Simulation summary

Pb5CdS4Se2 in C2/m / SevenNet-l3i5 (machine-learned potential) / formation energy -0.53 eV per atom
CdSSe$_{4}$ in Pmn2$_{1}$, #31 / PBEsol+D3 / hole mass (harmonic mean over directions) 0.536 m_e
GaB$_{2}$Sb$_{3}$ in Cc, #9 / RPBE (remark: doubtful: it includes the strain energy of another functional's geometry) / formation energy 0.28 eV per atom
ordered AlP$_{0.25}$Sb$_{0.75}$ in Pmm2, #25, biaxial ε$_{∥}$ = -1%, (001) plane / HSE06@PBE / calculated band gap 1.16 eV
Ga$_{7}$P$_{4}$As$_{2}$Sb in R3m, #160, [0001] axis strained uniaxially by -0.75% / PET-OMAD-S+D3(BJ) (machine-learned potential) / energy relative to the unstrained cell 0.442 meV/atom / uniaxial stress, positive in tension -0.927 GPa
K2MnCoF6 in P4/mmm / LDA (remark: not the ground state; doubtful: it includes the strain energy of another functional's geometry) / formation energy -2.59 eV per atom
SnSSe, 2D form / PBE (remark: doubtful) / electron affinity 5.83 eV
BiSb$_{5}$Se$_{9}$, 2D form, +0.8% in-plane uniaxial strain perpendicular to the shortest lattice vector / PBEsol (remark: doubtful) / hole mass (harmonic mean over directions) 0.823 m_e
KYTi2O6 in P4/mmm, on the lattice of KYSn2O6 / PBE / mean distance to the nearest neighbour 2.187 Å / mean distance from the Ti site to its 6 nearest neighbours 2.047 Å
LuVCd in I4mm, #107, using the ScVCd cell parameters / LDA / density of states within about 0.2 eV of the Fermi level 0.693 states/eV per atom / mean Fermi velocity 3.398 10⁵ m/s
B3 AlP, biaxial ε$_{∥}$ = +1.6%, (110) plane / PBEsol (remark: without LO-TO splitting) / highest zone-center phonon frequency 427 cm⁻¹ [expt.: unstrained AlP (zincblende, F-43m): zone-centre TO phonon = 439.4 cm⁻¹ (single crystal)]
Ni3Sn4 in C2/m / SevenNet-0 (machine-learned potential) / volume 18.3 Å³ per atom [expt.: volume = 17.86 Å³/atom (diffraction)]
MgTiO$_{3}$ in C2/m, #12, biaxial ε$_{∥}$ = +3%, (001) plane / revTPSS (remark: doubtful) / mean electron effective mass 4.31 electron masses
ordered CoGe$_{0.5}$Si$_{2.5}$Pd in P4mm, #99 / WC / density of states within about 0.2 eV of the Fermi level 0.523 states/eV per atom
zinc-blende Si$_{0.5}$Ge$_{0.5}$, (110)-plane biaxial strain: +2.4%, cell clamped out of plane / HSE06 / calculated band gap 1.03 eV [expt.: Si0.5Ge0.5 (alloy, amorphous): optical gap = 1.45 eV (film, hydrogenated a-Si,Ge:H, about 50 at.% Ge, glow discharge, Tauc plot)]
ordered Ge$_{0.5}$Si$_{2.5}$N$_{4}$ in I-4, #82, biaxial ε$_{∥}$ = +3%, (100) plane / r²SCAN+D3(BJ)-ATM / mean electron effective mass 0.65 electron masses
L12 ScIr$_{3}$, using the ScPt$_{3}$ cell parameters / PBEsol / density of states within about 0.2 eV of the Fermi level 1.063 states/eV per atom / mean Fermi velocity 3.892 10⁵ m/s
m-HfO$_{2}$, biaxial ε$_{∥}$ = -1%, (100) plane / PBE / volume 11.7 Å³ per atom [expt.: unstrained HfO2 (P21/c): volume = 11.53 Å³/atom (diffraction)]
ordered PbZr$_{0.5}$Ti$_{0.5}$O$_{3}$ in Amm2, #38 / PBE / volume 14.4 Å³ per atom
hexagonal Y$_{2}$O$_{3}$ in P-3m1, #164 / LDA / lowest optical phonon at the zone centre (negative if imaginary) 145.6 cm⁻¹ / mean electronic relative permittivity 4.510 [expt.: Y2O3 (Ia-3): electronic permittivity = 3.64]
Mn$_{3}$Fe$_{2}$Ni$_{5}$ in P4/mmm, #123 / MEAM (force field) / lowest optical phonon at the zone centre (negative if imaginary) 81.51 cm⁻¹
HfGeO$_{4}$ in P-4m2, #115 / PW91 / calculated smallest direct gap 0.910 eV
NaSbF$_{4}$ in R-3m, #166 / WC (remark: doubtful) / hole mass (harmonic mean over directions) 2.826 m_e
MnBr2, sheet / PBE / calculated band gap 1.59 eV
CaMg2As2 in P-3m1, +1.6% biaxial strain in the (0001) plane / PBE+D4 (remark: doubtful: the cell isn't fully relaxed; without LO-TO splitting) / highest zone-center phonon frequency 254 cm⁻¹
TaNbO$_{5}$ in Pmn2$_{1}$, #31, [001] axis strained uniaxially by +3% / PBE / energy relative to the unstrained cell 7.775 meV/atom / uniaxial stress, positive in tension 5.874 GPa
SrCaHf2O6 in Imm2 / PBEsol / mean electron effective mass 0.64 electron masses
R8 Si / GFN1-xTB (tight binding) / volume 19.9 Å³ per atom [expt.: Si (Fd-3m): volume = 20.02 Å³/atom (diffraction)]
ordered ZnSe$_{0.2}$Te$_{0.8}$ in Imm2, #44, biaxial ε$_{∥}$ = +0.75%, (001) plane / r2SCAN / lattice constant a 4.296 Å / lattice constant b 21.48 Å / lattice constant c 5.960 Å / density 5.534 g/cm³ / mean distance to the nearest neighbour 2.578 Å / shortest distance from Zn to its first shell of neighbours 2.475 Å
ordered Sr$_{0.5}$Ca$_{0.5}$TiO$_{3}$ in I-42m, #121, biaxial ε$_{∥}$ = +1.6%, (001) plane / PBEsol (remark: doubtful) / mean electron effective mass 1.33 electron masses
ordered Ga$_{0.5}$Al$_{0.5}$N in P4/mmm, #123, biaxial ε$_{∥}$ = +0.8%, (001) plane / WC / energy relative to the unstrained cell 1.262 meV/atom
AlB2-type ZrB$_{2}$, biaxial ε$_{∥}$ = -1.2%, (0001) plane / PBE / strain normal to the (0001) plane 0.699 %